DFT results

Calculations on the (110) surface of GaSbO4 (space group I41md) with r²SCAN yield a surface energy σ of 1.3 J/m^2. With r²SCAN, we obtain for the (110) surface of La3Al5O12 garnet a surface energy σ of 1.2 J/m^2. Calculations on Bi2 C1 Hf3 N1 (space group R3m) with r²SCAN yield a net spin moment of 0.0 μ_B/atom. Calculations on Bi1 Ca1 N1 (space group Pbcm) with r2SCAN+rVV10 yield a net spin moment of 0.0 μ_B/atom. Calculations on the (103) surface of YHf2Re6 (space group I41/amd) with r²SCAN yield a WF of 2.9 eV. Calculations on α-Tb2S3 with r²SCAN yield a theoretical density of 6.31 g/cc and a decomposition energy (negative if stable) of -38 meV per atom. Experiment gives it a density of 6.28 g/cm³ (orthorhombic). With r2SCAN+rVV10, we obtain for Sc2CrMo2O12 (space group Fmm2) a cell volume per atom of 14 Å³/atom. With LDA, we obtain for C2 Ta1 Zr1 (space group R-3m) a net spin moment of 0.0 μ_B/atom. Calculations on Ba1 Co1 S2 (space group P2_1/m) with r²SCAN yield an enthalpy of formation of -1.4 eV per atom. Calculations on Lu6Rh8O21 (space group C2/c) with r²SCAN yield a cell volume per atom of 12 Å³/atom. Calculations on Ga1 O2 V1 (space group R-3m) with r²SCAN yield a shear modulus μ of 77 GPa and an E-modulus of 191 GPa. Calculations on TiPd6Ge (space group Fm-3m) with r²SCAN yield a shear modulus μ of 77 GPa and an E-modulus of 203 GPa. With r²SCAN, we obtain for the (0001) surface of W2N3 (space group P63/mcm) a surface energy σ of 2.6 J/m^2. With r²SCAN, we obtain for the (112) surface of Ba2 O9 Sr3 (space group I4/mmm) a surface energy σ of 0.5 J/m^2. Calculations on C26 Lu6 Zr21 (space group I4mm) with r²SCAN yield an enthalpy of formation of -0.9 eV per atom. With a fit to the RPA's screening (on r2SCAN's bands), we obtain for Ta3Ir4Al2Sb3 (space group P-43m) a reciprocal screening length of 1.38 Å⁻¹. With r²SCAN, we obtain for Pt3 Sb1 (space group I4/mmm) a theoretical density of 17.45 g/cc, a decomposition energy (negative if stable) of 78 meV per atom, an energy of cohesion of 5.06 eV per atom and a Fermi-level density of states of 0.13 per eV per atom. Calculations on Fe1 Mn3 Si4 (space group R3) with r²SCAN yield a net spin moment of 0.9 μ_B/atom. With r²SCAN, we obtain for Au1 La4 Ni3 (space group Pmm2) a shear modulus μ of 15 GPa and an E-modulus of 42 GPa. With r²SCAN, we obtain for AgUVO6 (space group P21/c) a shear modulus μ of 21 GPa and an E-modulus of 55 GPa. With r²SCAN, we obtain for Ca2ZnGeO5 (space group Pnma) a net spin moment of 0.0 μ_B/atom. Calculations on MgAl4ON4 (space group R3m) with HSE06+D3 yield a net spin moment of 0.0 μ_B/atom. With r²SCAN, we obtain for ordered Hf0.25Ti0.75Ru (space group Im-3m) a shear modulus μ of 115 GPa and an E-modulus of 294 GPa. Calculations on Hf1 N1 O3 Ta1 (space group P2_1) with HSE06 yield an enthalpy of formation of -2.8 eV per atom. Calculations on SbP (space group P2/m) with r2SCAN+rVV10 yield a cell volume per atom of 25 Å³/atom. With r2SCAN+U, we obtain for Cr1 Mn1 O4 (space group Cmcm) a cell volume per atom of 13 Å³/atom. Measurements on it find a volume of 12.84 Å³/atom (298 K, diffraction). Calculations on Ba3 Cl2 O5 Sc2 (space group I4/mmm) with r²SCAN yield a theoretical density of 4.96 g/cc, a decomposition energy (negative if stable) of -16 meV per atom and an energy of cohesion of 5.95 eV per atom. With r²SCAN, we obtain for the (021) surface of Ge2 Zr1 (space group Cmcm) a WF of 4.7 eV. With r²SCAN, we obtain for Al4 La3 O12 Sr1 (space group Im-3m) a cell volume per atom of 11 Å³/atom. Calculations on Ba1 F5 K1 Pb1 (space group P3m1) with r2SCAN+U yield a net spin moment of 0.0 μ_B/atom. With r2SCAN+U, we obtain for FeTi2O6 (space group P42/mnm) a theoretical density of 4.40 g/cc. With r²SCAN, we obtain for Al1 Pt2 Sr2 (space group Fdd2) a cell volume per atom of 24 Å³/atom.